First-principles data

According to PBEsol, C₂Li₂MgO₆ (space group R3̄m) has a theoretical electronic band gap of 3.2 eV.

At the HSE06 level, CrTa₅ (space group C2/m) (-1% uniaxial strain along [001]) shows a theoretical electronic band gap of 0.0 eV.

At the B1WC level, Hg₃Se₄Te₂Zn₃ (space group Cm) shows a theoretical electronic band gap of 0.7 eV.

At the WC level, SSe₇Sn₄ (space group R3m) shows a theoretical electronic band gap of 0.4 eV.

At the PBEsol level, Pb₄S₃Se₂Sn (space group I4mm) shows a theoretical electronic band gap of 0.0 eV.

According to HSE06, GeMg₂P₄Sn (space group I4̄) has a theoretical electronic band gap of 2.3 eV.

According to HSE06, pyrochlore Lu₂O₇V₂ (at 12 GPa) (remark: doubtful) has a theoretical electronic band gap of 2.0 eV.

According to LDA (VWN), AlInSc₄ (space group P6̄m2) (+3% shear strain between [0001] and [1-100]) has a theoretical electronic band gap of 0.0 eV.

At the GFN1-xTB (tight binding) level, α-PbO2-type O₂Ti (-1.5% biaxial strain in the (001) plane) shows a theoretical electronic band gap of 2.0 eV. In the lab, O2Ti (Pbcn) shows a band gap of 3.18 eV (powder, nanostructure, valence-loss EELS and UV-VIS diffuse reflectance).

At the HSE06 level, GaInS₄Zn (space group I4̄) (on the lattice of ZnInGaSe4) shows a theoretical electronic band gap of 2.4 eV.

At the PBE0 level, In2GaAlP3Sb (space group Cm) shows a theoretical electronic band gap of 1.5 eV.

At the PBEsol level, CaZr2Pt3 (space group P4/mmm) shows a theoretical electronic band gap of 0.0 eV.